Calculated properties

r²SCAN run on hexagonal N4 Sc2 Zn3 (space group P63/mmc, #194) finished: atomic volume = 11.4 Å^3/atom
r²SCAN+rVV10 run on cubic Mg1 Te1 (space group Fm-3m, #225) finished: atomic volume = 26.0 Å^3/atom; vs lab value: Mg1 Te1 (P63mc): volume = 33.00 Å³/atom (diffraction)
r²SCAN+rVV10 run on ilmenite-type TiSnO3 (space group R-3) finished: atomic volume = 15.2 Å^3/atom
PBEsol run on tetragonal Ga1 S4 Th1 Y4 (space group I4/m, #87) finished: atomic volume = 21.8 Å^3/atom
r²SCAN run on Sr2PtGe3 (space group Pmm2) finished: atomic volume = 24.8 Å^3/atom
r²SCAN run on Y3SbO7 (space group Cmcm) finished: atomic volume = 13.2 Å^3/atom
r²SCAN+rVV10 run on MgSb8 (space group R-3) finished: atomic volume = 28.6 Å^3/atom
r²SCAN run on Ba2HfOsO6 (space group Fm-3m) finished: atomic volume = 13.7 Å^3/atom